Calculated properties

Neutral Li in an interstitial position (Li_i) in skippenite (Bi2Se2Te) (supercell size: 35 atoms) was studied in r²SCAN+D3(BJ), where its maximum displacement of a host atom from its unrelaxed position equals 0.314 Å.

S on the N site (S_N) in hexagonal Ta2NbN3 in P-6 (1 in every 18 substituted) was studied in DFT-PBE, where its lattice parameter a equals 5.286 Å, its unit cell dimension c equals 2.941 Å, its mean distance between the dopant and its 5 nearest neighbours equals 2.342 Å and its ΔV/V (per-atom volumes) equals 2.780 %.

Within DFT-PBE, P on the Te site (P_Te) (site 3 of 4) in monoclinic ordered CdSe0.2Te0.8 in Cm (1 in every 12 substituted) is found to have a ΔE_sub of 1.53 eV.

A two-dimensional crystal of brucite-type H2CoO2 (1-layer) was studied in r²SCAN+rVV10, where its work function Φ equals 1.85 eV.

Within r²SCAN+D3(BJ), tetragonal ordered Mo0.5W0.5S3 in P4cc (remark: doubtful: the cell and its end members may not have kept one structure) is found to have an energy of mixing ΔE_mix (reference states: WS3 and MoS3, both in space group P4/ncc) of -0.360 meV/atom.

The (0001) surface of alpha-Ga2O3 in R-3c (9.1 Å film) was studied in HSE06@PBE, where its theoretical direct gap Eg,dir equals 4.354 eV. In experiments on bulk Ga2O3 (α (corundum), R-3c), the smallest direct gap is 5.3 eV.

Within DFT-PBEsol, rhombohedral InGaS3 in R3c is found to have a GH of 27.17 GPa, a Hill-averaged Young's modulus of 73.81 GPa, a single-crystal elastic constant C11 of 141.2 GPa, a single-crystal elastic constant C12 of 80.80 GPa, a single-crystal elastic constant C13 of 53.87 GPa and a single-crystal elastic constant C33 of 128.1 GPa.

Bi substituting for Mo in WMoSe3Te in P3m1 (1 in 4) was studied in rev-vdW-DF2, where its ΔE_sub equals 4.28 eV.

Within DFT-PBE, the (010) surface plane of orthorhombic LaTaO4 (7.5 Å thick) is found to have a γ_surf of 0.64 J m-2.

Within DFT-PBEsol, a neutral Ge antisite on the Mg site (Ge_Mg) (site 1 of 2) in rhombohedral ordered MgSn0.5Ge0.5O3 in R3 (40-atom supercell, referenced to the pure elements) is found to have a formation energy of 4.81 eV.

Within PBEsol+U, hexagonal GdNi5 in P6/mmm is found to have a magnetic moment of 0.94 Bohr magnetons per atom. Experimentally, it has a saturation moment per atom of 1.033 μB.

The (010) surface plane of monoclinic GeSi2N4 in P21/m (4.4 Å thick) was studied in PBE+D3(BJ), where its CBM depth below vacuum equals 5.17 eV.

Within PBE+rVV10L, the (11-20) surface plane of rhombohedral ordered In0.5Al0.5P0.5As0.5 in R3m (6.1 Å thick) is found to have a CBM depth below vacuum of 4.85 eV.

The (100) surface plane of orthorhombic ordered Hf0.25Zr0.25Ti0.5O2 in Imm2 (10.1 Å thick) was studied in DFT-PBEsol (remark: doubtful: it includes the strain energy of another functional's geometry), where its γ_surf equals 0.98 J m-2.

A sheet of Re3Se4Cl in P-1 (2 layers) was studied in SevenNet-l3i5+D3(BJ) (machine-learned potential), where its cleavage energy Ecl equals 0.43 J m-2.

Within DFT-PBE, the (11-20) surface plane of trigonal Al3As2Sb in P3m1 (8.3 Å thick) is found to have a CBM depth below vacuum of 4.23 eV.

Within PET-MAD-S 1.6 (machine-learned potential), MgInPt2Zn2 in Imm2 is found to have an energy of mixing ΔE_mix (reference states: MgPtZn and InPtZn, both in space group Imma) of -26.76 meV/atom.

Within DFT-PBE, rhombohedral MgGeN2 in R3m is found to have a lattice parameter a of 3.234 Å and a unit cell dimension c of 16.32 Å.

Within DFT (LDA), monoclinic Hf4Zr3ScSi4Ge4 in Cm is found to have a D(E) averaged from about 0.4 eV below to about 0.4 eV above EF of 0.333 states/eV per atom.

Within DFT-PBE, the (10-10) surface of ZrN in P63/mmc (11.1 Å film) is found to have a D(E) averaged from about 0.2 eV below to about 0.2 eV above EF of 0.386 states/eV per atom.

The (100) surface plane of orthorhombic InB2P3 in Imm2 (6.8 Å thick) was studied in DFT (LDA), where its VBM depth below vacuum equals 5.40 eV.

Within DFT-PBEsol, the (11-20) surface plane of trigonal ordered In0.5Ga0.25Al0.25Sb in P3m1 (11.2 Å thick) is found to have a γ_surf of 0.40 J m-2.

The (010) surface plane of orthorhombic CoNiGeSi in Pmc21 (17.5 Å thick) was studied in DFT (LDA), where its D(E) averaged from about 0.2 eV below to about 0.2 eV above EF equals 0.352 states/eV per atom.

orthorhombic LiLa5Si4 in Amm2 was studied in MACE-MPA-0 (machine-learned potential), where its compression modulus equals 52 GPa.

Within r²SCAN+D3(BJ), As substituting for Te in HfZrSe3Te in P3m1 (1 in 4) is found to have a lattice parameter a of 3.788 Å, a unit cell dimension c of 12.60 Å, a mean distance between the dopant and its 3 nearest neighbours of 2.652 Å and a ΔV/V (per-atom volumes) of -1.978 %.

Within HSE06@PBE, a two-dimensional crystal of tungstenite (WS2) in P63/mmc (2-layer) is found to have a theoretical band gap Eg of 1.97 eV. Experiment gives WS2 (monolayer 1H, P63/mmc) an optical gap of 2.1 eV (monolayer, 78 K, photoluminescence).

Within vdW-DF-C09, a two-dimensional crystal of trigonal Ge2Al2S5 in P-3m1 (2-layer) is found to have a cleavage energy Ecl of 0.43 J m-2.

A two-dimensional crystal of In2GaS3 was studied in DFT-PBE (remark: doubtful), where its VBM depth below vacuum equals 6.22 eV.

rhombohedral In2CTe in R3m was studied in DFT-PBE, where its D(E) averaged from about 0.4 eV below to about 0.4 eV above EF equals 0.037 states/eV per atom.

Within DFT-PBEsol, the (010) surface plane of orthorhombic SnGeSi4 in Imm2 (8.0 Å thick hydrogen-passivated film) is found to have a surface energy γ relative to the bulk crystal and gas-phase H2 of 0.213 J m-2.

Within vdW-DF-C09, the (100) surface plane of orthorhombic TaWSi4 in Cmmm (9.1 Å thick) (remark: doubtful: it includes the strain energy of another functional's geometry) is found to have a γ_surf of 2.74 J m-2.

A film with its surfaces parallel to the (0001) planes of WSi2 (thickness ≈ 9 Å, As substituted for the outermost Si) was studied in DFT-r2SCAN, where its theoretical band gap Eg equals 0.00 eV.